First-principles data

Hf3Ti3C2N3 in Cm; PBEsol; net magnetic moment μ 0.00 μB per atom
TaCoIr2 in P4/mmm; r2SCAN; ρ 18.40 g/cm^3; energy relative to the most stable decomposition products 5 meV/atom; cohesive energy 7.27 eV atom⁻¹; DOS at E_F 0.47 per eV per atom
Li3AcN2 in Ia-3; r2SCAN; average volume per atom 14.1 Å³ per atom
Ca3SbN in Cmcm, (011) face; r2SCAN; γ_surf 0.63 J/m2
ScCoGa in Pnma, (101) face; r2SCAN (remark: on (101), next to Co and Sc); E_ads(dissociated N2, adjacent fragments, r2SCAN) -1.93 eV
KCu2PS4 in Pmn21; HSE06; computed lowest direct bandgap 2.66 eV
LuNi in Pnma; r2SCAN, from the Fermi surface; direction-averaged plasma frequency 4.08 eV
Ca7MgZn8O16 in P1, (1-10) face; r2SCAN; γ_surf 1.17 J/m2
α-tellurium dioxide in P41212; HSE06; computed lowest direct bandgap 4.26 eV; vs expt.: smallest direct gap = 3.79 eV (alpha-TeO2 (paratellurite), powder, diffuse reflectance spectroscopy)
Na4RuP4H2 in P4/mnc; r2SCAN (remark: the magnetic order is undecided); net magnetic moment μ 0.13 μB per atom
SrBe4O5 in C2; HSEsol; net magnetic moment μ 0.00 μB per atom
Tl2HfO3 in P21; r2SCAN+rVV10; average volume per atom 19.9 Å³ per atom
ZrGa2Ge in Amm2, (001) face; the study of adsorption in BEEF-vdW (on RPBE's structures); Bayesian error estimate σ for the adsorption energy of hydrogen (BEEF-vdW) 0.07 eV; BEEF-vdW uncertainty in the adsorption energy of OH 0.15 eV; BEEF-vdW ensemble uncertainty in the adsorption energy difference between H and OH 0.11 eV
Si7C7F in P-3m1; r2SCAN+rVV10; net magnetic moment μ 0.00 μB per atom
BaCaCdGa2GeO8 in Pc; r2SCAN; average volume per atom 14.6 Å³ per atom
AuAlF8 in P-1; r2SCAN+rVV10; formation enthalpy -2.13 eV atom⁻¹
Li8HfO6 in R-3, (2-1-13) face; r2SCAN (remark: on (2−1−13), C next to Li, H to O); r2SCAN activation energy for CH4 dissociation from the gas phase 0.89 eV; ΔE‡_diss(CH4*, r²SCAN) 0.99 eV; r2SCAN transition-state energy for CH4 dissociation 0.89 eV; E_ads(dissociated CH4, adjacent fragments, r2SCAN) 0.88 eV
Ba4Nb6O19 in I23; HSE06; computed electronic band gap 2.63 eV
SrCaMgSi2O7 in Cmm2; a hybrid's calculation of manganese's light (HSE06 ΔSCF on r2SCAN+U's structure, scaled to measurement); photon energy of Mn(II) emission 2.29 eV
Ag24GaSi7O32 in R3; r2SCAN; formation enthalpy -1.13 eV atom⁻¹
VSiO3 in R-3; r2SCAN+U; net magnetic moment μ 0.00 μB per atom
AlSb in F-43m; r2SCAN+rVV10; formation enthalpy -0.23 eV atom⁻¹; vs expt.: formation enthalpy = -12.034 kcal/mol (298 K)
Fe2Pt in I4/mmm, (101) surface; r2SCAN; work function φ 4.26 eV
CsAlTaSi2N5 in P3m1; r2SCAN+rVV10; formation enthalpy -1.23 eV atom⁻¹
Ca10(O2)(PO4)6 in P-3; HSE06; formation enthalpy -2.96 eV atom⁻¹
Cs2In2SiP4 in Ibam; HSE06; computed lowest direct bandgap 2.24 eV
KBa7Ni9Ru3Zn4GeAs15 in Pmm2; r2SCAN; bulk elastic modulus 59 GPa
Mn2AlC in P-3m1; r2SCAN; computed electronic band gap 0.00 eV
Cd3Ga2Te2O12 in I41/acd; r2SCAN; computed electronic band gap 1.84 eV
Ta2SiTe4 in P-1; r2SCAN+rVV10; exfoliation energy 20.6 meV Å⁻²
Cs4Cd6S9 in P-1; G0W0 with spin-orbit coupling; computed electronic band gap 3.38 eV
CuBSe2 in C222; r2SCAN+rVV10; computed electronic band gap 1.35 eV